Computed values

PET-OMat-S (machine-learned potential) run on cubic AlAg3 (Pm-3m, cubic) (remark: without LO-TO splitting) finished: highest optical phonon frequency at Γ = 185 cm-1
PBE run on tetragonal ordered Zr0.5Hf0.5O2 (P-4m2, tetragonal), at 6 GPa (remark: without LO-TO splitting) finished: highest optical phonon frequency at Γ = 659 cm-1
MACE-MPA-0 (machine-learned potential) run on trigonal GaAlCO (P3m1, trigonal), +1.2% uniaxial strain along [0001] (remark: doubtful: it relaxed to a cell whose proportions differ from the given one's by over 8%; without LO-TO splitting) finished: highest optical phonon frequency at Γ = 648 cm-1
rev-vdW-DF2 run on orthorhombic BN (Fmm2, orthorhombic), -1% uniaxial strain along [010] (remark: without LO-TO splitting) finished: highest optical phonon frequency at Γ = 1347 cm-1; vs measured: unstrained BN (hexagonal, AA' stacking, P63/mmc): highest zone-centre phonon = 1366 cm⁻¹ (Raman spectroscopy)
PBE run on 2H-ZnS, -2.4% biaxial strain in the (0001) plane (remark: without LO-TO splitting) finished: highest optical phonon frequency at Γ = 330 cm-1; vs measured: unstrained ZnS (F-43m): highest zone-centre phonon = 276.9 cm⁻¹ (inelastic neutron scattering at room temperature)
SCAN run on 3C-SiC (F-43m), -0.5% uniaxial strain along [001] (remark: without LO-TO splitting) finished: highest optical phonon frequency at Γ = 793 cm-1; vs measured: unstrained SiC (3C (zinc blende), F-43m): highest zone-centre phonon = 797.5 cm⁻¹ (292 K, FTIR reflectance)
SevenNet-0 (machine-learned potential) run on PbGa5P4 (R3m) (remark: without LO-TO splitting) finished: highest optical phonon frequency at Γ = 322 cm-1
PBE run on cubic CuWO3 (Pm-3m, cubic) (remark: without LO-TO splitting) finished: highest optical phonon frequency at Γ = 623 cm-1
PET-OMAD-S (machine-learned potential) run on CuGaZn (Pmmm) (remark: without LO-TO splitting) finished: highest optical phonon frequency at Γ = 262 cm-1
PET-OMAD-S (machine-learned potential) run on trigonal InGaBAs3 (P3m1, trigonal) (remark: without LO-TO splitting) finished: highest optical phonon frequency at Γ = 615 cm-1
LDA run on Ba2HfPbO6 (P4/mmm) (remark: without LO-TO splitting) finished: highest optical phonon frequency at Γ = 733 cm-1
PBEsol run on rhombohedral Au4InBi (R3, rhombohedral), -3% uniaxial strain along [0001] (remark: without LO-TO splitting) finished: highest optical phonon frequency at Γ = 192 cm-1
PBE run on B2 ScAg (Pm-3m) (remark: without LO-TO splitting) finished: highest optical phonon frequency at Γ = 158 cm-1
CHGNet 0.3.0+D3(BJ) (machine-learned potential) run on tetragonal Ga3Al2As3Sb2 (I-4m2, tetragonal) (remark: without LO-TO splitting) finished: highest optical phonon frequency at Γ = 228 cm-1
PET-OMat-S (machine-learned potential) run on CdMgSe2 (P3m1) (remark: without LO-TO splitting) finished: highest optical phonon frequency at Γ = 262 cm-1
MACE-MPA-0 (machine-learned potential) run on monoclinic IrCo2NiSi8 (C2/m, monoclinic) (remark: without LO-TO splitting) finished: highest optical phonon frequency at Γ = 371 cm-1
MACE-MPA-0 (machine-learned potential) run on tetragonal InGaSeTe (P4mm, tetragonal) (remark: without LO-TO splitting) finished: highest optical phonon frequency at Γ = 102 cm-1
GFN1-xTB (tight binding) run on cubic ordered CuI0.25Cl0.75 (P-43m, cubic), -3% biaxial strain in the (111) plane (remark: without LO-TO splitting) finished: highest optical phonon frequency at Γ = 254 cm-1
PBEsol run on cubic Sr2HfGeO6 (Fm-3m, cubic) (remark: without LO-TO splitting) finished: highest optical phonon frequency at Γ = 836 cm-1
PBE+D3(BJ) run on orthorhombic ordered Mg0.6Zn0.4Se (Immm, orthorhombic) (remark: without LO-TO splitting) finished: highest optical phonon frequency at Γ = 288 cm-1
LDA run on B1 YSe, +2.4% biaxial strain in the (001) plane (remark: without LO-TO splitting) finished: highest optical phonon frequency at Γ = 230 cm-1
PBEsol run on cubic KNbO3, -1.2% uniaxial strain along [111] (remark: without LO-TO splitting) finished: highest optical phonon frequency at Γ = 498 cm-1; vs measured: unstrained KNbO3 (cubic, Pm-3m): highest zone-centre phonon = 815 cm⁻¹ (1180 K, LO3 mode, IR reflectance)
PBEsol run on tetragonal ordered Hf0.5Ti0.5O2 (I-4m2, tetragonal), +2% biaxial strain in the (001) plane, other dimensions held (remark: without LO-TO splitting) finished: highest optical phonon frequency at Γ = 622 cm-1
PBE run on orthorhombic InAlAsSb (Pmm2, orthorhombic) (remark: without LO-TO splitting) finished: highest optical phonon frequency at Γ = 317 cm-1
PBEsol run on InB2N3 (Cmc21), +1.5% biaxial strain in the (100) plane (remark: without LO-TO splitting) finished: highest optical phonon frequency at Γ = 1004 cm-1
PBE run on WNi (P4/mmm) (remark: without LO-TO splitting) finished: highest optical phonon frequency at Γ = 217 cm-1
r2SCAN run on hexagonal YAlO3 (P63/mmc) (remark: without LO-TO splitting) finished: highest optical phonon frequency at Γ = 874 cm-1
MACE-MPA-0 (machine-learned potential) run on hexagonal GdHgCd (P63/mmc, hexagonal) (remark: without LO-TO splitting) finished: highest optical phonon frequency at Γ = 136 cm-1
r2SCAN run on cubic MgPb2TeO6, -0.75% biaxial strain in the (001) plane (remark: without LO-TO splitting) finished: highest optical phonon frequency at Γ = 779 cm-1; vs measured: unstrained MgPb2TeO6 (Fm-3m): highest zone-centre phonon = 761 cm⁻¹ (powder, Raman)
MACE-MPA-0 (machine-learned potential) run on NaAlGe (F-43m) (remark: without LO-TO splitting) finished: highest optical phonon frequency at Γ = 244 cm-1
PBEsol run on beta′-AuZn (remark: without LO-TO splitting) finished: highest optical phonon frequency at Γ = 148 cm-1
SevenNet-l3i5 (machine-learned potential) run on rock-salt SnSb, +1.6% biaxial strain in the (001) plane (remark: without LO-TO splitting) finished: highest optical phonon frequency at Γ = 36 cm-1